NaAgMoO4 (Cmcm) was studied in DFT (r2SCAN), where its cell volume per atom equals 14.8 A^3/atom.

Within DFT (r2SCAN), Na2Pb3 (P4_132) (treated as non-magnetic) is found to have a cell volume per atom of 28.7 A^3/atom.

ZrCoRhSn (F-43m) was studied in DFT (r2SCAN), where its cell volume per atom equals 16.5 A^3/atom.

Within DFT (PBE), W2MoSi6 (C2/m) is found to have a cell volume per atom of 13.6 A^3/atom.

MgMnS2 (R-3m) was studied in DFT (r2SCAN), where its cell volume per atom equals 17.6 A^3/atom.

KZn2I5 (C2) was studied in DFT (r2SCAN), where its cell volume per atom equals 43.5 A^3/atom.

Ba2ThO4 (I4/mmm) was studied in DFT (r2SCAN), where its cell volume per atom equals 20.2 A^3/atom.

Within r²SCAN+rVV10, CsSbO2 (C2/c) is found to have a cell volume per atom of 23.1 A^3/atom.

Within DFT (r2SCAN), EuHfSbO6 (P312) is found to have a cell volume per atom of 13.6 A^3/atom.

Within DFT (r2SCAN), CsAs (C222_1) is found to have a cell volume per atom of 40.0 A^3/atom. Experimentally, CsAs (P-62m) has a volume of 37.44 Å³/atom (diffraction).

Within DFT (r2SCAN), Na3TlO2 (Pnma) is found to have a cell volume per atom of 17.0 A^3/atom. Experimentally, it has a volume of 17.18 Å³/atom (diffraction).

Within DFT (r2SCAN), Be2TcN3 (Cm) (treated as non-magnetic) is found to have a cell volume per atom of 8.8 A^3/atom.

Within DFT (r2SCAN), Na2Ta3W6H10 (I4/mmm) is found to have a cell volume per atom of 11.1 A^3/atom.

Within DFT (r2SCAN), double perovskite Ca3OsO6 is found to have a cell volume per atom of 12.7 A^3/atom.

Ta4Ni11 (C2/m) was studied in DFT (PBE), where its cell volume per atom equals 12.6 A^3/atom.

Ac2RuPd (Fm-3m) was studied in DFT (r2SCAN), where its cell volume per atom equals 26.0 A^3/atom.

Within r²SCAN+rVV10, Mn3Re2Cl14 (C2) is found to have a cell volume per atom of 22.7 A^3/atom.

CaMg(CO3)2 (R-3c) was studied in DFT (r2SCAN), where its cell volume per atom equals 10.7 A^3/atom. When CaMg(CO3)2 (R-3) is measured, the volume is 10.71 Å³/atom (diffraction).

Lu2Mn3Fe (C2/m) was studied in DFT (PBE), where its cell volume per atom equals 15.6 A^3/atom.

Within DFT (r2SCAN), K2Cu3(AsO4)3 (I-4) is found to have a cell volume per atom of 15.2 A^3/atom.

Cu2CdO2 (P4_12_12) was studied in hybrid DFT (HSE06), where its cell volume per atom equals 14.2 A^3/atom.

Mn5FeC3 (Pmn2_1) was studied in DFT (r2SCAN), where its cell volume per atom equals 10.4 A^3/atom.

Cs2SnAs2 (Ibam) was studied in HSEsol, where its cell volume per atom equals 38.8 A^3/atom. Experiment gives Cs2SnAs2 (Ibam) a volume of 39.40 Å³/atom (diffraction).

K4PdP2Br2 (Cmcm) was studied in r²SCAN+rVV10, where its cell volume per atom equals 28.6 A^3/atom.

Within DFT (r2SCAN), SrAg5 (P6/mmm) is found to have a cell volume per atom of 21.6 A^3/atom. When SrAg5 (P6/mmm) is measured, the volume is 21.29 Å³/atom (diffraction).

Rb2SiBr6 (Fm-3m) was studied in r²SCAN+rVV10, where its cell volume per atom equals 30.3 A^3/atom.

Ta2MoBC (Cmcm) was studied in DFT (r2SCAN), where its cell volume per atom equals 12.4 A^3/atom.

Cs2CuMnS4 (Fddd) was studied in DFT (PBE), where its cell volume per atom equals 30.1 A^3/atom.

CdAs2 (I4122) was studied in r²SCAN+rVV10, where its cell volume per atom equals 24.9 A^3/atom.

Within r²SCAN+rVV10, PrRh2B2C (I4/mmm) is found to have a cell volume per atom of 12.7 A^3/atom.

Within DFT (r2SCAN), L21 Fe2NbGa is found to have a cell volume per atom of 13.5 A^3/atom.

YNbC2 (Pnma) (treated as non-magnetic) was studied in DFT (r2SCAN), where its cell volume per atom equals 14.0 A^3/atom.